DFT-HSE06 predicts that Na2U2HfTe6 (C2/m) has a calculated bandgap of 0.4 eV. DFT-HSE06 predicts that RbAs (P212121) has a calculated bandgap of 1.3 eV. DFT-HSE06 predicts that rhombohedral Tl₂PbZnF₆ (R3̄) has a calculated bandgap of 4.8 eV. DFT-HSE06 predicts that YF3 (P63/mmc) has a calculated bandgap of 9.8 eV. Experiment gives CuIn5S8 (alloy, Fd-3m) a band gap of 1.5 eV (optical gap). DFT-HSE06 predicts that monoclinic CuIn₅S₈ (C2) has a calculated bandgap of 1.4 eV. r²SCAN+U gives trigonal LiZnCrF₆ (P3̄1c) a calculated bandgap of 4.0 eV. DFT-HSE06 gives monoclinic Tl₂InPaS₄ (P2/m) a calculated bandgap of 0.5 eV. DFT-HSE06 gives monoclinic Cs₃Ce₂US₆ (C2/m) a calculated bandgap of 0.8 eV.